Calculated properties

tetragonal NaBVO4 [I-4] by PBEsol => atomic volume 12 Å^3/atom
monoclinic ordered MgSnP1.5As0.5 [C2] by HSE06 => min. optical phonon freq. at Γ (imag. as negative) 84.29 1/cm
tetragonal ordered Ge0.25Si0.75 [I-42d], +3% uniaxial strain along [100], other dimensions held by HSE06 => computed band gap 1.0 eV
Al4NP2Sb [P-4m2], +0.8% biaxial strain in the (110) plane by HSE06 => computed smallest direct gap 0.767 eV, E_strain 1.175 meV atom⁻¹, avg. in-plane stress (+ = tension) 1.228 GPa
orthorhombic MgHg2SSe2 [Immm], on the lattice of MgCd2SSe2 by HSE06 => electronic DOS in a window of about ±0.2 eV centered on the Fermi energy 0.190 states/eV per atom
rhombohedral Ca2RhPt3 [R-3m] by rev-vdW-DF2 => electronic DOS in a window of about ±0.2 eV centered on the Fermi energy 0.421 states/eV per atom
Ba3CaTe4 [P4/mmm] by PET-OMAD-S+D3(BJ) (machine-learned potential) => formation energy -1.7 eV per atom
3R-NbS2 by HSE06+D3(BJ) => electronic DOS in a window of about ±0.2 eV centered on the Fermi energy 0.698 states/eV per atom, avg. Fermi velocity vF 3.003 10⁵ m/s
monoclinic Ba4PtP [P2/m], +0.5% biaxial strain in the (010) plane by rMGGAC => electronic DOS in a window of about ±0.2 eV centered on the Fermi energy 0.605 states/eV per atom
bct Si [I4/mmm] by r2SCAN (remark: without LO-TO splitting) => top zone-centre optical mode 541 1/cm [experimental value: Si (diamond, Fd-3m): highest zone-centre phonon 520.2 cm⁻¹ (single crystal, 298 K, Raman scattering)]
monoclinic ordered Cd0.5Hg0.5Te0.5Se0.5 [Cm] by PET-MAD-S 1.6 (machine-learned potential) => bulk modulus B 42 GPa
tetragonal Pt2PdCu3 [P4/mmm] by MACE-MPA-0 (machine-learned potential) => min. optical phonon freq. at Γ (imag. as negative) 65.69 1/cm
rhombohedral In5Ga2P5As2 [R3m] by PBEsol => formation energy -0.2 eV per atom
Na3TeF [Pm-3m] by r2SCAN => min. optical phonon freq. at Γ (imag. as negative) 112.7 1/cm
trigonal Mg5ZnTe6 [P-31m], -2% uniaxial strain along [0001] by SG4 (remark: without LO-TO splitting) => top zone-centre optical mode 304 1/cm
trigonal InAl2As2Bi [P3m1] by SevenNet-0 (machine-learned potential) (remark: without LO-TO splitting) => top zone-centre optical mode 319 1/cm
trigonal Sr3Ti2SnO9 [P-3m1] by PBEsol (remark: doubtful: two programs disagree under PBEsol) => total (electronic + ionic) dielectric constant 113
rhombohedral Sb3GaS3Se3 [R3] by LDA => formation energy -0.2 eV per atom
rhombohedral TaW2B6 [R-3m], -1% uniaxial strain along [11-20] by PET-OMAD-S (machine-learned potential) => E_strain 1.248 meV atom⁻¹, stress along the uniaxial loading direction (positive for tension) -4.538 GPa
pyrite-type PtAs2 by PET-OMAD-S (machine-learned potential) => formation energy -0.5 eV per atom [experimental value: formation enthalpy -176 kJ/mol, or -0.607 eV per atom (give or take 0.051, at 298 K, from decomposition pressures by torsion effusion)]
Sc2BiSe [R-3m], on the lattice of In2BiSe by PET-MAD-S 1.6 (machine-learned potential) (remark: without LO-TO splitting) => top zone-centre optical mode 140 1/cm
BaMg2O3 [Immm], -0.8% biaxial strain in the (100) plane by r2SCAN => min. optical phonon freq. at Γ (imag. as negative) 113.2 1/cm, direction-averaged lattice contribution to the thermal conductivity at 300 K 10.59 W/m-K, orientation-averaged phonon thermal conductivity at 300 K for isotopically pure material 10.82 W/m-K
tetragonal Ta2V2WRu [P4mm] by r2SCAN => atomic volume 15 Å^3/atom
RuCo2Ag [P3m1], at 3 GPa by PBEsol (remark: without LO-TO splitting) => top zone-centre optical mode 321 1/cm
orthorhombic ordered Ta1.5Nb0.5Ni [Fmm2] by HSE06 => computed band gap 0.0 eV
orthorhombic GaO [Imm2], +0.5% uniaxial strain along [010] by MACE-MPA-0 (machine-learned potential) => atomic volume 16 Å^3/atom
Cd2HgS2Se [Imm2] by Stillinger-Weber (force field) (remark: without LO-TO splitting) => top zone-centre optical mode 368 1/cm
FrCs3I4 [Cmmm], on the lattice of FrCs3Br4 by HSE06 => computed smallest direct gap 5.163 eV
tetragonal ordered ScNbSn0.75Ge0.25 [I4mm] by HISS+SOC => electronic DOS in a window of about ±0.4 eV centered on the Fermi energy 0.627 states/eV per atom
La2AsTe [R-3m], +1% biaxial strain in the (11-20) plane by PET-OMat-S (machine-learned potential) => atomic volume 32 Å^3/atom
MnPd2In [Fm-3m], -0.75% biaxial strain in the (001) plane by r2SCAN => mass density 9.813 g/cm^3, average nearest-neighbour interatomic distance 2.760 Å, min. Pd–1NN distance 2.760 Å, longest Pd bond length in the first coordination shell 2.760 Å, (001) out-of-plane strain 1.419 %
Mg6IrRh2 [P-3m1] by r2SCAN => phonon-induced electrical resistivity parallel to the basal plane at 300 K 8.772 μΩ-cm, 300 K lattice-scattering resistivity along c 14.66 μΩ-cm, EPC constant λ 0.205, electronic MFP λe (T = 300 K) 15.90 nm